DFT results

Compound, Symmetry, expt., Functional, Result
LuN, Fm-3m, volume = 13.53 Å³/atom (diffraction), hybrid DFT (HSE06), V/N 13.5 Å³/atom
Zr₂SiO₆, C2/c, -, hybrid DFT (HSE06), calculated band gap 5.67 eV
Na₄CuNi₃O₈, C2/m, -, r2SCAN+U, ρ 4.74 g/cm³; decomposition energy (negative if stable) 26 meV/atom
AgPbSeF, R-3m, -, r2SCAN+rVV10, ρ 7.97 g/cm³; decomposition energy (negative if stable) 59 meV/atom; atomisation energy per atom 3.59 eV atom⁻¹
PtSeI, P2/m, -, r2SCAN+D4, ρ 8.27 g/cm³; decomposition energy (negative if stable) 127 meV/atom; N(E_F) 0.25 per eV per atom
SrLuO₂F, P-3m1, -, DD-r2SCANH with spin-orbit coupling, lowest direct band-to-band transition energy minus band gap in DD-r2SCANH 0.05 eV
Pt2SbSe2, P63/mmc, -, DFT (r2SCAN), V/N 21.0 Å³/atom
Ni3Os2O8, P1, -, r2SCAN+U, site magnetic moment (max.) 1.63 μ_B; magnetization 0.17 T
La₃Fe₅O₁₂, R3, -, DFT (r2SCAN), site magnetic moment (max.) 3.85 μ_B; magnetization 0.25 T; energy of the lowest non-ferromagnetic order relative to the ferromagnetic state -290 meV per magnetic atom
Ra₂PdTeO₆, Fm-3m, -, DFT (r2SCAN), ρ 8.77 g/cm³; decomposition energy (negative if stable) 57 meV/atom; atomisation energy per atom 4.46 eV atom⁻¹
Cr₃S₈, R-3, -, DFT (r2SCAN), site magnetic moment (max.) 2.68 μ_B; magnetization 0.48 T; energy of the lowest non-ferromagnetic order relative to the ferromagnetic state 124 meV per magnetic atom
MnCrO₃(OH), Cc, -, r2SCAN+U, V/N 8.5 Å³/atom
Ac₂MnMoO₆, P2₁/c, -, DFT (r2SCAN), site magnetic moment (max.) 4.07 μ_B; magnetization 0.26 T; energy of the lowest non-ferromagnetic order relative to the ferromagnetic state -56 meV per magnetic atom
NiPd2Te2, Ibam, -, DFT (r2SCAN), enthalpy of formation -0.30 eV atom⁻¹
Zr₃Tl, Pm-3n, -, DFT (r2SCAN), compression modulus 103 GPa
Ag₂Pb₃Se₄, R-3m, -, r2SCAN+rVV10, ρ 8.08 g/cm³; decomposition energy (negative if stable) 20 meV/atom